Computed values

crystal & symmetry & case & functional & remark & result & experimental value \\
\hline
Al$_9$NiMoTa & R3 & at 10 GPa & r²SCAN & - & unit-cell edge length a 4.757 Å; c-axis lattice parameter 25.82 Å; crystallographic density D$_x$ 5.693 g/cm^3; mean nearest-neighbour distance 2.621 Å; shortest Ta nearest-neighbour distance 2.677 Å; longest Ta bond length in the first coordination shell 2.748 Å & - \\
CoBa$_3$ & Cmmm & - & HSE06 & - & E$_f$ 0.5 eV atom⁻¹ & - \\
CdCaBaP$_2$ & Cmc2$_1$ & - & HSE06 & - & electron band mass 0.36 m0 & - \\
In$_5$PSb$_4$ & I$\bar{4}$ & at 3 GPa & BEEF-vdW & - & volume per atom 33 Å³ per atom & - \\
Pt$_3$Fe$_3$Nb$_2$ & Pmmm & - & r²SCAN & - & crystallographic density D$_x$ 13.63 g/cm^3; mean nearest-neighbour distance 2.660 Å; unit-cell edge length a 3.842 Å; lattice constant b 3.906 Å; c-axis lattice parameter 7.622 Å; Nb-site bond length averaged over the 12 nearest neighbours 2.727 Å & - \\
InV4Cu3O12 & Im-3 & - & PET-OMat-S (machine-learned potential) & - & volume per atom 10 Å³ per atom & - \\
Ba$_4$AsS$_3$ & Pm$\bar{3}$m & +3.6% biaxial strain in the (111) plane, other dimensions held & TASK & - & electronic density of states near the Fermi level (within about 0.2 eV) 0.611 states/eV per atom & - \\
hexagonal Fe$_3$Ge & - & +2.4% uniaxial strain along [0001] & PET-OMat-S (machine-learned potential) & - & volume per atom 12 Å³ per atom & unstrained Fe3Ge (P63/mmc): volume = 12.21 Å³/atom (diffraction) \\
RhYC & P4$_2$/mmc & on the lattice of YCoC & PBEsol & - & electronic density of states near the Fermi level (within about 0.2 eV) 0.473 states/eV per atom; polycrystalline shear modulus in the Voigt-Reuss-Hill approximation 67.49 GPa; Hill-averaged Young's modulus 183.3 GPa; elastic tensor component C$_{11}$ 649.3 GPa; elastic tensor component C$_{12}$ 120.6 GPa; elastic tensor component C$_{13}$ 147.5 GPa & - \\
AlCuAgPt & Pmmm & +2.25% shear strain between [010] and [100] & EAM (force field) & doubtful: it relaxed to a cell whose proportions differ from the given one's by over 8% & energy difference ΔE with respect to the unstrained lattice 1.638 meV per atom; shear component of the stress tensor 1.590 GPa & - \\
Sn$_2$Cu$_2$Rb$_3$Cs & Pm & - & PBEsol & - & electronic density of states near the Fermi level (within about 0.2 eV) 0.704 states/eV per atom & - \\
Hg$_2$Mg$_2$SSe$_3$ & R3m & - & TASK & - & calculated E$_{gap}$ 1.0 eV & - \\
WTa$_2$Si$_3$C$_6$ & P3m1 & - & HSE06 & - & calculated E$_{gap}$ 0.0 eV & - \\
HfSe$_3$ & P2$_1$/m & -1% uniaxial strain along [100] & HSE06+D3 & - & volume per atom 24 Å³ per atom & - \\
GaNiCo$_2$ & P4/mmm & - & HSE06 & - & volume per atom 12 Å³ per atom & - \\
In2SnS4 & Cmcm & - & r²SCAN & - & E$_f$ -0.6 eV atom⁻¹ & - \\
SnRb$_2$Br$_2$I$_2$ & I4/mmm & - & LAK & - & electron band mass 0.23 m0 & - \\
AlScY$_2$N$_4$ & Pmm2 & - & HSE06 & - & calculated minimum direct energy gap 1.409 eV & - \\
Sn$_3$Pd$_2$ & P6$_3$/mmc & -4.5% biaxial strain in the (10-10) plane & PBEsol & - & volume per atom 20 Å³ per atom & - \\
Li3WO3H3 & R3 & - & PBEsol & without LO-TO splitting & maximum zone-center phonon frequency (no LO-TO splitting) 1575 cm⁻¹ & - \\
Al$_8$As$_7$Sb & R3 & - & r²SCAN & - & reciprocal of the direction-averaged inverse hole effective mass 0.179 m0; median ħω of optical transitions 3.914 eV & - \\
Al$_6$Cu$_2$RuPt & P3m1 & - & r²SCAN & - & E$_f$ -0.6 eV atom⁻¹ & - \\
Ni$_9$Co$_2$Fe & P4/mmm & - & HSEsol & - & net magnetic moment μ 1.2 Bohr magnetons per atom & - \\
CAsF5N2OSe2 & P21/c & - & vdW-DF & - & E$_f$ -0.9 eV atom⁻¹ & - \\